Computed values

MACE-MPA-0+D3(BJ) (machine-learned potential) predicts that alpha-PbO2-type germanium oxide (space group Pbcn) has an atomic volume of 9.4 Å^3/atom. Experimentally, GeO2 (P42/mnm) has a volume of 9.21 Å³/atom (diffraction). PET-OMat-S (machine-learned potential) gives Zn2SeTe (space group P3m1) a bulk elastic modulus of 47 GPa.